Formula	Symmetry	Case	observed	Theory	Remark	Result
W2TeO9	P4/mmm	ε_biax = +2% in the (001) plane	-	PET-OMAD-S (machine-learned potential)	-	energy relative to the unstrained cell 18.51 meV/atom; mean in-plane stress, positive in tension 9.925 GPa
Mn2AlB2 MAB phase	-	uniaxial ε_[100] = +2.4%, ε⊥ = 0	-	CHGNet 0.3.0 (machine-learned potential)	-	energy relative to the unstrained cell 3.567 meV/atom; uniaxial stress, positive in tension 5.185 GPa
NbC	P63mc	in the unit cell of NbN	-	DFT-PBE	-	mean distance to the nearest neighbour 2.055 Å; mean distance from the C site to its 4 nearest neighbours 2.063 Å
AuInO2	P4mm	-	-	SevenNet-l3i5 (machine-learned potential)	doubtful: it includes the strain energy of another functional's geometry	formation energy -0.26 eV per atom
Eu2Ni5Cu5	Pmmm	-	-	PBE+U	-	formation energy -0.10 eV per atom
Co2PtPd2Ni3	Pmm2	+1.5% shear strain between [001] and [100]	-	EAM (force field)	-	energy relative to the unstrained cell 0.778 meV/atom; shear stress 1.338 GPa
zincblende SiGe	-	ε_biax = -1.5% in the (001) plane	-	GFN1-xTB (tight binding)	-	volume 22.8 Å³ per atom
Pt2AgZn	Pmmm	-	-	PET-MAD-S 1.6 (machine-learned potential)	without LO-TO splitting	highest zone-center phonon 189 cm⁻¹
InScMn2O6	P-3m1	ferromagnetic (0001) planes stacked antiferromagnetically	-	DFT-PBEsol	-	magnetic moment 0.00 μB per atom
HfGeSi2O8	Immm	-	-	LAK	-	electron effective mass 0.39 electron masses
orthorhombic FeS2	-	ε_biax = +2% in the (001) plane	unstrained FeS2 (Pnnm): volume = 13.61 Å³/atom (diffraction)	PET-MAD-S 1.6 (machine-learned potential)	-	volume 13.9 Å³ per atom
Mn2CuCoGe2	P-6m2	+1.6% uniaxial strain along [1-100], other dimensions held	-	DFT-PBE	-	mean distance to the nearest neighbour 2.458 Å; shortest distance from Mn to its first shell of neighbours 2.598 Å; longest distance from Mn to its first shell of neighbours 2.768 Å
VAl	P4/mmm	-	-	DFT-r2SCAN	-	volume 14.2 Å³ per atom
In6Ga2Se5S3	P3m1	-1.5% uniaxial strain along [1-100]	-	PBE+D3(BJ)	-	calculated smallest direct gap 0.550 eV
GePbCSn	P3m1	at 4 gigapascals	-	rev-vdW-DF2	-	change in volume -6.337 %
AgCrSSe	R3m	uniaxially strained by +0.5% along [0001]	-	PET-OMat-S (machine-learned potential)	-	volume 20.0 Å³ per atom
Mo5RuAl2	P-4m2	ε_biax = +0.8% in the (110) plane	-	DFT-PBEsol	-	energy relative to the unstrained cell 2.413 meV/atom; mean in-plane stress, positive in tension 3.393 GPa
HfZrO4	Pmmn	uniaxially strained by +0.5% along [100]	-	DFT (LDA)	-	calculated smallest direct gap 4.139 eV
InGaZnO4	R3m	ε_biax = -0.75% in the (0001) plane	unstrained InGaZnO4 (R-3m): band gap = 3.5 eV (single crystal)	DFT-PBE	-	calculated band gap 1.12 eV
PdZrP2	P4/nmm	-	-	DFT-r2SCAN	-	lowest optical phonon at the zone centre (negative if imaginary) -100.5 cm⁻¹
novgorodovaite (CaCH2O3Cl)	-	ε_biax = +2% in the (001) plane	CaCH2O3Cl (C2/m): b = 7.38 Å (single crystal, 297 K, single-crystal X-ray diffraction, on the paper's own axes)	DFT-PBEsol	-	lattice constant a 9.969 Å; lattice constant b 7.402 Å; lattice constant c 6.978 Å; density 2.410 g/cm³; mean distance to the nearest neighbour 1.423 Å; shortest distance from O to its first shell of neighbours 1.000 Å
BaCaCd4Sb4	P2/m	-	-	PET-OMat-S (machine-learned potential)	-	bulk modulus 36 GPa
Li2MnFeO4	I-4m2	-	-	DFT-PBE	doubtful	density of states within about 0.2 eV of the Fermi level 0.456 states/eV per atom
GaB4P5	Cm	(001)-plane biaxial strain: +2.4%, cell clamped out of plane	-	HSE06@PBE	-	calculated band gap 1.27 eV